First-principles data

compound, symmetry, system, functional, remark, result, measured
TiZr2S3Se3, R3, -, rVV10, doubtful: the gap is so narrow that the bands may be inverted, hole effective mass (harmonic mean over directions) 0.247 m_e, -
rock salt aluminium nitride, -, +1.2% (001) biaxial strain, DFT-HSE06, -, computed Eg^dir 7.003 eV, "AlN (F-43m): smallest direct gap = 5.93 eV (film, spectroscopic ellipsometry)"
B2CTe, I-42d, -, DFT-r2SCAN, -, lowest optical-branch frequency at the BZ center (negative for an imaginary mode) 179.6 1/cm, -
Pb2Pt, Fm-3m, -, SOGGA, -, volume per atom 24.8 Å3/atom, -
AgCsI2, P4/nmm, -, r²SCAN+D4, -, volume per atom 42.4 Å3/atom, -
L21 AlRu2Nb, -, -, DFT-PBEsol, -, lowest optical-branch frequency at the BZ center (negative for an imaginary mode) 203.4 1/cm, -
A15 trichromium silicide, -, -, r²SCAN+rVV10, -, ΔHf -0.18 eV atom⁻¹, formation enthalpy = -30 kcal/mol (298 K)
IrY2Si, Amm2, -2% [001] uniaxial strain, PET-OMat-S (machine-learned potential), -, lowest optical-branch frequency at the BZ center (negative for an imaginary mode) 92.29 1/cm, -
Al5PtZn, P4/mmm, lattice fixed to that of MgPtAl5, DFT-PBEsol, -, computed Eg 0.00 eV, -
Bi2Mg2Ca, P-3m1, -, DFT-r2SCAN, without LO-TO splitting, highest phonon wavenumber at q = 0 (without LO–TO splitting) 240 1/cm, -
MoTe2, P-6m2, -, revPBE0, -, computed Eg 2.15 eV, "MoTe2 (2H, P63/mmc): band gap = 1.0 eV"
ZrTiAu, I4mm, -, PET-OMat-S (machine-learned potential), -, elastic modulus C44 67.01 GPa; Poisson's ratio from the Hill-averaged bulk and shear moduli 0.319; longitudinal sound velocity vl (polycrystalline) 4.419 km s⁻¹; isotropic aggregate VS 2.277 km s⁻¹; ΘD (elastic) 283.5 K, -
PbPdF6, R-3, -1% (0001) biaxial strain, DFT-HSE06, doubtful: it relaxed to a cell whose proportions differ from the given one's by over 8%, computed Eg 3.70 eV, -
InTa2, I4/mmm, -, DFT-HSE06, -, volume per atom 19.1 Å3/atom, -
TaNbZn2, P4/mmm, -, HSE12s, doubtful, Fermi-surface average of vF 7.042 10⁵ m/s, -
L12 PtPd3, Pm-3m, -2% biaxial strain in the (001) plane, DFT-r2SCAN, doubtful, Fermi-surface average of vF 2.645 10⁵ m/s, -